LDA run on cadmium nickel chloride (CdNiCl4) [C2/m, monoclinic] (remark: without LO-TO splitting) finished: highest Γ-point phonon frequency = 265 1/cm
PBE+D3(BJ) run on GaSBr [Pmmn, orthorhombic], uniaxial strain ε = -3.6% along [010] (remark: without LO-TO splitting) finished: highest Γ-point phonon frequency = 381 1/cm
PET-MAD-S 1.6 (machine-learned potential) run on Sb2S2Te [I4/mmm, tetragonal] (remark: without LO-TO splitting) finished: highest Γ-point phonon frequency = 291 1/cm
non-SCC DFTB (tight binding) run on 4H-carborundum, uniaxial strain ε = +2.4% along [1-100] (remark: without LO-TO splitting) finished: highest Γ-point phonon frequency = 790 1/cm; vs measured: unstrained SiC (3-layer polytype, F-43m): highest zone-centre phonon = 795 cm⁻¹ (Raman)